Simulation summary

We ran revTPSS on hexagonal NaGeN (space group P63mc, hexagonal) and found that its calculated smallest direct gap is 2.011 eV.

When tetragonal Mg2CdZn2S5 (space group I-4m2, tetragonal) (biaxially strained by -1.5% in the (001) plane) is calculated with r²SCAN, the strain normal to the (001) plane is 1.903 %.

We ran GGA-PBEsol on monoclinic PbN3Cl (space group P21/m, monoclinic) (+1.6% [001] uniaxial strain) and found that its static dielectric constant is 36.4.

When trigonal NbMoS3Se (space group P3m1, trigonal) (+0.75% [11-20] uniaxial strain) is calculated with HSEsol, the density of states within about 0.2 eV of the Fermi level is 0.385 states/eV per atom.

We ran SevenNet-l3i5 (machine-learned potential) on monoclinic Cs2NaInCl4 (space group P2/m, monoclinic) and found that its volume is 36.0 Å³ per atom.

As measured, Ca2SnO4 (Pbam) has a volume of 13.02 Å³/atom (diffraction). We ran vdW-DF3-opt1 on Ca2SnO4 (space group Pbam) and found that its volume is 13.0 Å³ per atom.

When orthorhombic Cs3TaO2S2 (space group Imm2, orthorhombic) (under 2 GPa) is calculated with GGA-PBEsol, the volume is 29.5 Å³ per atom.

We ran GAM on cubic V3PdN (space group Pm-3m, cubic) and found that its lowest optical phonon at the zone centre (negative if imaginary) is 111.6 cm⁻¹.

When monoclinic Ge2SnTe2S2 (space group Cm, monoclinic) is calculated with r²SCAN, the transverse speed of sound in a polycrystal is 1.413 km/s and the elastic Debye temperature is 158.3 K.

We ran PET-MAD-S 1.6 (machine-learned potential) on W2MoPt (space group P4/mmm) and found that its bulk modulus is 262 GPa.

We ran GGA-PBEsol on cubic ScCdNi4 (space group F-43m, cubic) (uniaxial ε_[001] = +2%, ε_⊥ = 0) and found that its lowest optical phonon at the zone centre (negative if imaginary) is 127.6 cm⁻¹.

We ran DFT-LDA on monoclinic SnGeSi (space group C2/m, monoclinic) and found that its volume is 24.3 Å³ per atom.